* PdCu5P (P4/mmm, No. 123): PET-OMat-S (machine-learned potential) ΔHf -0.06 eV atom⁻¹
* CuPt-ordered InP0.5As0.5: PET-MAD-S 1.6 (machine-learned potential) cell volume per atom 27.0 A^3/atom
* ZrWMo2S8 (P-6m2, No. 187): GFN1-xTB (tight binding) (remark: doubtful: it relaxed to a cell whose proportions differ from the given one's by over 8%; without LO-TO splitting) maximum zone-center phonon frequency (no LO-TO splitting) 417 cm⁻¹
* ordered Hf0.75Ti0.25P (P3m1, No. 156): PET-OMAD-S (machine-learned potential) (remark: without LO-TO splitting) maximum zone-center phonon frequency (no LO-TO splitting) 404 cm⁻¹
* Mg3Pb3Se2Te4 (P3m1, No. 156): PBEsol harmonic mean of the directional hole effective masses 0.695 mₑ
* Hf2MoSe2Te4 (P3m1, No. 156): r2SCAN+rVV10 mass per unit volume 7.412 g/cm3, average nearest-neighbor distance ⟨dNN⟩ 2.779 angstrom, cell length a 3.691 angstrom, cell parameter along the c axis 21.30 angstrom, ⟨dNN⟩ (Hf site, 6-fold coordination) 2.851 angstrom
* Hf2CoNiSi2Ge2 (Pm, No. 6), Pm ordered phase, 50% dissimilar pairs: PET-OMat-S (machine-learned potential) energy measured from that of the Pm ordering with an unlike-pair fraction of 75% 9.236 meV per atom
* RbCeS2 (R-3m, No. 166), strained +4.5% in shear between [11-20] and [0001]: HSE06 net spin moment 0.25 Bohr magnetons per atom
* HfSiC2 (P63mc, No. 186): PBEsol effective mass of electrons 0.48 mₑ
* PbZrO3 (Amm2): PBEsol+U computed bandgap 2.59 eV
* Ba2LaRuO6 (R-3, No. 148), -0.8% uniaxial strain parallel to [1-100]: r²SCAN net spin moment 0.30 Bohr magnetons per atom
* BaHg4Sb2 (C2/m, No. 12): PBEsol cell volume per atom 27.7 A^3/atom
* WV2O6 (P42/mnm, No. 136), -1.5% uniaxial strain parallel to [100]: r²SCAN mean density of states in a window of roughly ±0.4 eV centred on EF 0.370 states/eV per atom, spin polarisation in the vicinity of the Fermi level 99.17 %, maximum site-projected spin moment 1.564 Bohr magnetons, ΔE vs. the undeformed cell 1.074 meV per atom, stress along the uniaxial loading direction (positive for tension) -2.243 GPa; vs expt.: unstrained WV2O6 (P42/mnm): ordered moment 0.9 μB (for V, neutron powder diffraction)
* C14H14I6Sn (Cc, No. 9), at p = 3 GPa: B3PW91 computed bandgap 1.19 eV
* Cs2SrSe2O8 (R-3m, No. 166): HSE06 cell length a 5.931 angstrom, cell parameter along the c axis 23.44 angstrom, mass per unit volume 4.460 g/cm3, average nearest-neighbor distance ⟨dNN⟩ 1.906 angstrom
* YPtAlGe (Cmcm), -4.5% biaxial strain in the (001) plane: PET-OMAD-S (machine-learned potential) ΔE vs. the undeformed cell 32.54 meV per atom, mean biaxial stress (tension positive) -6.886 GPa